Calculated properties

PbZrO4 [No. 13] by DD-r²SCANH with spin-orbit coupling -> lowest direct band-to-band transition energy minus band gap in DD-r2SCANH 0.18 eV
Sr2Ti3O8 [No. 12] by r²SCANh, of the electrons alone, at long wavelengths -> Δn 0.266, index of refraction 2.031
Mg3IrO6 [No. 148] by r²SCAN -> frequency of the lowest-lying optic mode at the zone centre 119 1/cm
LaIrGe3 [No. 107] by the Boltzmann equation for a metal (on r²SCAN's electron-phonon coupling, with PBEsol's spin-orbit correction) -> conduction-electron mean free path at 300 K calculated with r2SCAN plus any correction for spin-orbit interaction 8.6 nm, phonon-limited electrical resistivity at 300 K 28.17 micro-ohm cm, r2SCAN square-wire resistivity ρ (w = 8 nm, T = 300 K, any SOC correction included) 39.3 micro-ohm cm, τ_Drude (300 K, r2SCAN, SOC-corrected where applicable) 13.2 fs, maximum-to-minimum directional resistivity ratio from r2SCAN with any spin-orbit coupling correction 1.42, electrical resistivity due to phonon scattering at 300 K in the direction of highest conductivity (r²SCAN plus any spin-orbit coupling correction) 22.64 micro-ohm cm
Cu2ZrTe3 [No. 12] by r²SCAN+rVV10 -> modulus of rigidity 26 GPa, Young's modulus 65 GPa
A-type Dy2O3 by r²SCAN+rVV10 -> cell volume per atom 13.3 A^3/atom; vs observed: Dy2O3 (Ia-3): volume 15.01 Å³/atom (diffraction)
SrPdIn2 [No. 63] by r²SCAN with the coupling to phonons -> γ (r2SCAN, with SOC correction if any) 5.39 mJ/(mol K²)
La3BiS6 [No. 11], temperature: 900, bands: hse06, carriers: holes, doping: 19 by strained cells' stresses (r²SCAN) -> longitudinal modulus M passed to AMSET 116 GPa